crystal  symmetry  case  expt.  functional  remark  theoretical band gap [eV]
KAg2PSe4  I-42m  -  -  HSE06  -  1.2
Li3AlSe3  Cm  -  -  HSE06  -  3.2
Ge1 Li2 O6 Te1  #146  -  band gap = 4.65 eV (powder, diffuse reflectance)  DD-r2SCANH with spin-orbit coupling  -  6.9
CsRbF2  R-3m  -  -  r2SCAN+rVV10  -  6.3
Ba1 K2 Sn1 Te4  #121  -  -  r²SCAN  -  1.2
Ir1 Rh2 Sn3 Ta3  #44  start: r²SCAN  -  GW (G0W0@r2SCAN)  -  1.4
B1 Co1 O3  #167  -  -  PBE  -  0.5
Cd1 Cs2 F6 Hg1  #225  -  -  DD-r2SCANH with spin-orbit coupling  -  6.1
Hf1 Na2 O3  #12  -  -  DD-r2SCANH with spin-orbit coupling  -  8.0
Ag1 I1 O3  #19  -  Ag1 I1 O3 (Pca21): band gap = 3.4 eV (approximate value)  DD-r2SCANH with spin-orbit coupling  -  4.9
U2Rh2Sn  P4/mbm  -  band gap = 0 eV (metallic, no gap)  PBE  -  0.0
Ga1 Mg1 Sb1 Te1  #25  -  -  HSE06  -  1.2
Cr1 N3 Sr3  #176  -  -  HSE06  -  0.0
L21 Ni2MnSb  -  -  -  r2SCAN+rVV10  -  0.0
Ba2 Nb1 O6 Tb1  #87  -  -  HSE06  4f levels left out  4.7
H1 K1 Mn1 O1  #64  -  -  HSE06  -  3.1
InNbO4  Pnc2  -  -  r²SCAN  -  3.8
Li8 O6 Pt1  #148  -  -  r²SCAN  -  2.7
O2 Sn1  #44  -  O2 Sn1 (phase not stated): band gap = 3.6 eV (macroscopic bulk)  r²SCAN  -  1.1
Br2 Ni1 S2 Se4  #2  -  -  r2SCAN+rVV10  -  0.8
O1 Sr2 Te1  #129  -  -  HSE06  -  2.8
Cu1 In1 Se2  #33  -  Cu1 In1 Se2 (chalcopyrite, I-42d): band gap = 1.02 eV  r²SCAN  -  0.1
Ac1 O6 Ra2 Sb1  #87  -  -  r2SCANh  -  5.1
S2 Si1  #92  -  -  HSE06+D3  -  3.1